Computed values

Calculations on AgPdPtZn (space group I4/mmm) with DFT-PBEsol yield a V/N of 15 Å³ per atom.

Calculations on C₂Ti₃ (space group P-3m1) with DFT-HSE06 yield a V/N of 12 Å³ per atom.

With DFT-PBEsol, we obtain for ScRuSn5 (space group P4/mmm) a V/N of 22 Å³ per atom.

In the lab, B4Cr3 (Immm) at ambient pressure shows a volume of 8.20 Å³/atom (diffraction). Calculations on B₄Cr₃ (space group Immm) (at 12 GPa) with PET-OMat-S (machine-learned potential) yield a V/N of 8 Å³ per atom.

With r2SCAN+D3(BJ), we obtain for C₆H₈B₂Te₄ (space group P-1) (at 0.5 GPa) a V/N of 16 Å³ per atom.

With CHGNet 0.3.0 (machine-learned potential), we obtain for AgN₄NaTa₂ (space group P1) (at 8 GPa) a V/N of 14 Å³ per atom.

With PET-MAD-S 1.6 (machine-learned potential), we obtain for B₂Cu₂S₃Se (space group Pc) a V/N of 15 Å³ per atom.

In the lab, PtTi (Pm-3m) shows a volume of 16.26 Å³/atom (diffraction). Calculations on PtTi (space group P2₁3) with EAM (force field) yield a V/N of 17 Å³ per atom.

With DFT-r2SCAN, we obtain for Mg2HfPO6 (space group R3) a V/N of 11 Å³ per atom.

With DFT-r2SCAN, we obtain for GaMoPt (space group Cmmm) (-1% [100] uniaxial strain) a V/N of 15 Å³ per atom.

Experiment gives Pd2Si (P-62m) at ambient pressure a volume of 13.94 Å³/atom (diffraction). Calculations on dipalladium silicide (Pd₂Si) (space group P6₃/mmc) (at 5 GPa) with DFT-PBEsol yield a V/N of 14 Å³ per atom.

With DFT-r2SCAN, we obtain for GePd₂ (space group I4/mmm) a V/N of 16 Å³ per atom.